First-principles data

CsRbAu2 (C2/c, monoclinic), compare: mixture / DFT-LDA / V0 (LDA): 33.67 A^3/atom / energy of formation ΔEf (DFT-LDA): -0.190 eV/atom
Ba4CuFe3O12 (Im-3m) / r²SCAN+U / magnetic moment per atom: 0.51 μB per atom
AgTe3 (Im-3m, cubic) / HSEsol / ΔEf: -0.04 eV/atom
LiMgVO4 (Cmcm) / r²SCAN+rVV10 / bulk modulus B0: 108 GPa
spinel Lu2MgSe4 / an optimally tuned hybrid (PBE-based, with a spin-orbit correction) / theoretical difference between the minimum direct gap and the fundamental gap with the optimally tuned hybrid functional: 0.00 eV
Ca5Ge3 (I4/mcm, tetragonal) / DFT (PBE) / calculated density: 3.13 g/cm3 / ΔE vs. competing phases: -1 meV/atom / atomization energy per atom: 3.22 eV/atom / DOS(EF): 0.43 per eV per atom [expt.: density 3.16 g/cm³ (Cr5B3 type, single crystal, X-ray density)]
NiAlB (Cmcm, orthorhombic) / DFT (PBE) / V/N: 10.8 A^3/atom
LiAgF4 (Pmna) / DFT (r2SCAN) / ΔEf: -1.85 eV/atom
NaNiInF6 (P312) / r²SCAN+U / theoretical electronic band gap: 4.63 eV
Cs2PdI2Br4 (I4/mmm, tetragonal) / r²SCAN+rVV10 / V/N: 35.0 A^3/atom [expt.: volume 36.38 Å³/atom (diffraction)]
RbMo3S3 (P63/m) / DFT (r2SCAN) / V/N: 22.7 A^3/atom
LuO(IO3) (P21, monoclinic) / hybrid DFT (HSE06) / ΔEf: -1.65 eV/atom
ThNi2 (I41/amd, tetragonal) / DFT (r2SCAN) / calculated density: 10.67 g/cm3 / ΔE vs. competing phases: 20 meV/atom / atomization energy per atom: 5.46 eV/atom / DOS(EF): 0.80 per eV per atom
ScCr2B4 (Immm), no spin / DFT (r2SCAN) / calculated density: 5.15 g/cm3 / atomization energy per atom: 5.63 eV/atom / DOS(EF): 0.325 per eV per atom
TaNiBe2B2 (Cmmm, orthorhombic) / DFT (r2SCAN) / calculated density: 8.75 g/cm3 / ΔE vs. competing phases: 234 meV/atom / atomization energy per atom: 5.76 eV/atom / DOS(EF): 0.32 per eV per atom
HoHBr2 (P63/mmc, hexagonal) / rev-vdW-DF2 / ΔEf: -1.58 eV/atom